DFT results

rhombohedral Cl₆Cu₂Sn (No. 148) / HSE06+D3 / computed smallest direct gap: 2.312 eV
cubic LiRhSnZr (No. 216), (001) in-plane biaxial strain of -2.25% / TPSSh / computed smallest direct gap: 2.126 eV
monoclinic BaGa₂O₄ (No. 4) / DD-r2SCANH / computed smallest direct gap: 6.512 eV
tetragonal ordered Sc₀.₂₅Ga₀.₅Al₀.₂₅N (No. 115), -3% (110) biaxial strain, out-of-plane dimension fixed / DFT (r2SCAN) / computed smallest direct gap: 3.237 eV
rhombohedral Cl₃GeNa (No. 161) / hybrid DFT (HSE06) / computed smallest direct gap: 4.818 eV
Rb2Li2ThO4 (C2/m), +2.25% biaxial strain in the (010) plane, other dimensions held / hybrid DFT (HSE06) / computed smallest direct gap: 4.833 eV
trigonal S₅SeTi₂Zr (No. 156) / HSE12s+SOC / computed smallest direct gap: 0.547 eV
trigonal Ag₂PbSe₂ (No. 164) / hybrid DFT (HSE06) / computed smallest direct gap: 1.096 eV
OsRuP4 (P2/m) / GW (G₀W₀@HSE06) / computed smallest direct gap: 1.596 eV
trigonal CdS₃Zn₂ (No. 156), (112̄0) in-plane biaxial strain of +1.6% / DFT (PBEsol) / computed smallest direct gap: 1.248 eV
tetragonal BMg₃N₃ (No. 123) / r2SCAN0 / computed smallest direct gap: 2.533 eV
orthorhombic NOP (No. 24), -0.8% [100] uniaxial strain / hybrid DFT (HSE06) / computed smallest direct gap: 7.232 eV
LiIrS2 (R-3m) / CAM-B3LYP / computed smallest direct gap: 5.218 eV
rhombohedral BiKTe₂ (No. 166) / DFT (LDA) / computed smallest direct gap: 1.289 eV
trigonal AlAsIn₂P₂ (No. 156) / TM / computed smallest direct gap: 1.280 eV
tetragonal AgCuSe₄SiZn (No. 82) / HSE12 / computed smallest direct gap: 1.822 eV
orthorhombic ordered MgS₀.₆Se₀.₂Te₀.₂ (No. 44), +2.25% shear, axes [100] and [010] / hybrid DFT (HSE06) / computed smallest direct gap: 2.811 eV / energy relative to the unstrained cell: 0.486 meV/atom / shear stress: 0.273 GPa
tetragonal Al₃AsP₂ (No. 119), external pressure of 2 GPa / DD-RSH-CAM / computed smallest direct gap: 2.667 eV
hexagonal BeO (No. 176), external pressure of 1.5 GPa / DD-r2SCANH / computed smallest direct gap: 10.36 eV; vs experiment: BeO (wurtzite, P63mc) at ambient pressure: band gap 10.6 eV
BaSeBr (Immm) / r2SCAN+rVV10 / computed smallest direct gap: 2.091 eV
delta-NOTa, (001) in-plane biaxial strain of +0.75% / DFT (r2SCAN) / computed smallest direct gap: 2.294 eV; vs experiment: unstrained NOTa (C2/m): smallest direct gap 2.59 eV (powder, optical)
monoclinic Br₂Sn (No. 12) / DFT (LDA) / computed smallest direct gap: 1.896 eV; vs experiment: Br2Sn (Pnma): band gap 3.4 eV
monoclinic CdS₂Sn (No. 12) / hybrid DFT (HSE06) / computed smallest direct gap: 1.144 eV
β-F₂Pb / RS-DDH / computed smallest direct gap: 6.963 eV; vs experiment: band gap 5.0 eV (CaF2 type, approximate)